With HSE06+D3, we obtain for C24H14N2O2Te2 [P21/c, no. 14] an average volume per atom of 11.2 Å^3/atom.
Calculations on VRhCoPd [Pmmm, no. 47] with GGA-PBEsol (remark: doubtful) yield a lowest Γ-point phonon frequency excluding acoustic modes (imaginary reported as negative) of 76.74 cm-1.
Calculations on CaCu3Si2 [P63/mmc, no. 194] with SevenNet-0 (machine-learned potential) yield an average volume per atom of 15.7 Å^3/atom.
Calculations on A15 Nb3Si (under biaxial strain of -2.4% in the (111) plane) with PET-OMat-S (machine-learned potential) yield an average volume per atom of 16.4 Å^3/atom. In experiments on unstrained Nb3Si (Pm-3m), the volume is 18.79 Å³/atom (diffraction).